DFT results

Calculations on CuGaF4 (space group Cmmm) with SevenNet-l3i5 (machine-learned potential) yield a min. optical phonon freq. at Γ (imag. as negative) of 38.31 cm-1.
With HSE06@PBE, we obtain for ordered GeS0.5Se1.5 (space group #5) ((100) in-plane biaxial strain of +2%, no out-of-plane cell relaxation) a calculated electronic band gap of 2.71 eV.
With PBEsol, we obtain for Fe3Ge (space group Pm-3m) a density of electronic states g(E) within roughly 0.2 eV on either side of the Fermi level of 0.750 states/eV per atom, an average vF of 2.438 10⁵ m/s, a spin polarization near EF of -62.51 %, an arithmetic mean of the Voigt and Reuss shear moduli of 74.96 GPa, a VRH Young's modulus of 201.1 GPa and a second-order elastic constant C11 of 261.6 GPa.
Experiment gives unstrained EuIn2As2 (P63/mmc) a = 4.207, c = 17.889 Å (single crystal, single-crystal X-ray diffraction). Experiment gives unstrained EuIn2As2 (hexagonal, P63/mmc) a density of 6.438 g/cm³ (single crystal, 90 K, calculated from X-ray cell). Calculations on EuIn2As2 (europium indium arsenide) (space group #194) (uniaxially strained by +1% along [1-100]) with PBEsol yield an a of 4.239 angstrom, a unit-cell parameter c of 17.45 angstrom, a ρ of 6.540 g cm⁻³, an average nearest-neighbor distance of 2.770 angstrom, a minimum first-shell distance around As of 2.705 angstrom and a maximum distance from As to its first-shell neighbors of 3.036 angstrom.